r²SCAN predicts that TiNbCo2 (Fm-3m, cubic) has a volume per atom of 14.0 Å^3/atom.
GGA-PBE gives Li3Y3GaAl2 (P-62m) a volume per atom of 22.1 Å^3/atom.
r²SCAN gives Ba4NI2Cl3 (C2, monoclinic) a volume per atom of 38.0 Å^3/atom.
r2SCAN+rVV10 gives Cu2ThSe3 (C2/m) a volume per atom of 21.0 Å^3/atom.
r²SCAN gives rubidium magnesium hydride (RbMgH3) (P6_3/mmc, hexagonal) a volume per atom of 14.7 Å^3/atom.
GGA-PBE predicts that rhenium trioxide (ReO3) (Pnna, orthorhombic) has a volume per atom of 14.1 Å^3/atom. When ReO3 (Pm-3m) is measured, the volume is 13.02 Å³/atom (diffraction).
r2SCAN+rVV10 predicts that BaHfCl6 (P-31c) has a volume per atom of 30.7 Å^3/atom.
PBE+U gives ferric oxide (Fe2O3) (Cmc2_1, orthorhombic) a volume per atom of 16.4 Å^3/atom. In the lab, Fe2O3 (R-3c) shows a volume of 10.06 Å³/atom (diffraction).
r2SCAN+U gives K2CrBr4F (P4/mmm) a volume per atom of 28.9 Å^3/atom.
r²SCAN gives MgSnTeO6 (P312, trigonal) a volume per atom of 11.8 Å^3/atom.
GGA-PBE gives KB2F7 (C2, monoclinic) a volume per atom of 21.4 Å^3/atom.
r²SCAN gives carbon dioxide (CO2) (R-3c, rhombohedral) a volume per atom of 8.7 Å^3/atom. As measured, CO2 (Pa-3) has a volume of 14.82 Å³/atom (150 K, diffraction).